[PBE+U] Sr2ZrNbO6 (P4/mmm): calculated band gap = 0.00 eV
[PET-OMat-S (machine-learned potential)] O5Ta2 (#25): volume = 12.8 Å³/atom; vs observed: O5Ta2 (Pmmm): volume 12.73 Å³/atom (diffraction)
[PET-MAD-S 1.6+D3(BJ) (machine-learned potential)] GeN8Si4Ti (#216): volume = 8.9 Å³/atom
[PBEsol] CsInMoS4 (#216): lowest optical phonon at the zone centre (negative if imaginary) = -74.54 cm⁻¹